Within hybrid DFT (HSE06), tetragonal Ga3Ag (P4/mmm) is found to have a volume of 17.8 Å³ per atom.
Within PET-OMAD-S (machine-learned potential), orthorhombic nickel monotelluride (Cmcm) is found to have a volume of 18.8 Å³ per atom. Experimentally, NiTe (P63/mmc) has a volume of 18.45 Å³/atom (diffraction).
orthorhombic YSmO2Br2 (Imma) ((001) biaxial strain, ε = +0.5%) was studied in r2SCAN+D3(BJ), where its volume equals 20.3 Å³ per atom.
stannite-type CZGeSe (uniaxial strain ε = -3.6% along [100]) was studied in hybrid DFT (HSE06), where its volume equals 21.9 Å³ per atom. As measured, unstrained Cu2ZnGeSe4 (I-42m) has a volume of 21.73 Å³/atom (diffraction).
Within PET-OMat-S (machine-learned potential), SiC (Imm2) is found to have a volume of 11.0 Å³ per atom. Experimentally, SiC (51-layer polytype, R3m) has a volume of 10.34 Å³/atom (diffraction).
monoclinic TiHfSe2Te2 (Pm) ((100) biaxial strain, ε = +1.5%) was studied in r2SCAN+D3(BJ), where its volume equals 26.9 Å³ per atom.
cubic CaBa (Fd-3m) was studied in hybrid DFT (HSE06), where its volume equals 53.0 Å³ per atom.
Within DFT (PBEsol), monoclinic La2Ca2O2S3 (C2/m) (remark: doubtful: it relaxed to a cell whose proportions differ from the given one's by over 8%) is found to have a volume of 22.7 Å³ per atom.
orthorhombic germanium(IV) oxide (Pna2_1) was studied in DFT-LDA, where its volume equals 14.7 Å³ per atom. As measured, GeO2 (P42/mnm) has a volume of 9.21 Å³/atom (diffraction).
Within PET-OMAD-S (machine-learned potential), K2PtS2 (Immm) is found to have a volume of 23.6 Å³ per atom. Experimentally, K2PtS2 (Immm) has a volume of 23.82 Å³/atom (diffraction).
orthorhombic TiSi3C4 (Amm2) ((001) biaxial strain, ε = +2%) was studied in mBEEF, where its volume equals 11.2 Å³ per atom.
orthorhombic GaInTe3 (Cmc2_1) (uniaxial strain ε = +1.5% along [100]) was studied in PET-MAD-S 1.6+D3(BJ) (machine-learned potential), where its volume equals 31.9 Å³ per atom.